With DFT-HSE06, we obtain for half-Heusler ZrRhBi a calculated Eg (direct) of 1.72 eV. Calculations on Mn2V3O8 [Pca21, no. 29] (gap: HSE06, wavelength: 248, period: 100, width: 30, height: 150) with Meep, on r²SCAN+U with the gap of HSE06 yield an extinction ratio of the wire grid at 248 nm of 11.9 dB and a wire-grid transmission for the passed polarisation at 248 nm of 66 %. With DFT-r2SCAN, we obtain for triclinic NiV2O6 a cell volume per atom of 11 Å3/atom. When it is measured, the volume is 10.88 Å³/atom (diffraction). Calculations on Pd2Au7 [C2/m] with DFT-r2SCAN yield a net magnetization of 0.0 μB/atom. With DFT-r2SCAN, we obtain for a (131)-oriented La6CoHg2 surface [Amm2, no. 38] (without spin polarization) a surface energy γ of 0.8 J/m². With DFT-r2SCAN, we obtain for MgHg3Se4 [I-42m] (carriers: holes, per-atom: 0.1) a SC transition temperature (r2SCAN, hole-doped, 0.1 h⁺/atom) of 0.0 K, a superconducting critical temperature Tc at a hole doping of 0.1 per atom (anisotropic theory, r2SCAN) of 0.0 K, an electron-phonon coupling strength calculated with r2SCAN at a hole concentration of 0.1 per atom of 0.31 and a logarithmic average frequency of the Eliashberg function α²F(ω) from r2SCAN with 0.1 doped holes per atom of 5.3 meV. With DFT-r2SCAN, we obtain for Ag2CdIn [Pmm2] a hyperbolic bandwidth of 0.00 eV, a chroma C* of 2, a L* of 90, a CIELAB red–green component of 1, a CIELAB b* of 2 and a minimum plasma frequency over polarization directions of 7.73 eV. Calculations on AgIn5Se8 [P-42m] with r²SCAN+rVV10 yield a lattice thermal conductivity along the most conductive direction at 300 K (BTE, r2SCAN) of 2.34 W/(m·K). Calculations on rock salt BaTe [Fm-3m, no. 225] (temperature: 300, grain: 50, mass of: Te, mass: 209.0) with Boltzmann equation in r²SCAN, with Te's mass set to 209 yield an average lattice thermal conductivity at 300 K for a grain size of 50 nm (BTE, r2SCAN, atomic mass of one element modified) of 3.35 W/(m·K). Calculations on La3CoGa10 [Immm] (spin-orbit: if heavy) with linear response in r²SCAN yield a r2SCAN electron-phonon coupling constant λ including any spin-orbit correction of 0.36. Calculations on LaCdGa [C2/m, no. 12] with DFT-r2SCAN yield a cell volume per atom of 25 Å3/atom. With phonons at Γ and the response to a field (r²SCAN+rVV10), we obtain for Ge2TeS2 [Cc, no. 9] an AMSET input static dielectric constant ε0 of 9.4 and an effective polar optical phonon energy ħω_po of 26 meV. Calculations on TaTe4I [P-1, no. 2] with QSGW with the vertex yield a quasiparticle band gap from QSGW including vertex corrections of 0.73 eV and a minimum direct band gap from QSGW with vertex corrections of 0.76 eV. Calculations on Ca3Zr2O7 [Cmcm, no. 63] with DFT-HSE06 yield a calculated Eg (direct) of 5.04 eV. Calculations on a (11-20)-oriented Hg4ZnSe5 surface [R3m, no. 160] with DFT-r2SCAN yield a surface energy γ of 0.2 J/m². Calculations on Th3Si2 [P4/mbm, no. 127] with DFT-r2SCAN yield a second-highest principal plasma energy divided by the highest of 1, a solar absorption efficiency of a flat surface of 36 %, a T_vis (daylight, 10 nm thick film) of 19.3 %, a plasmonic quality factor −ε1/ε2 at 555 nm of 0.36, a 555 nm reflectivity of 62 % and a reflectance contrast between polarisations at 555 nm of 0 points.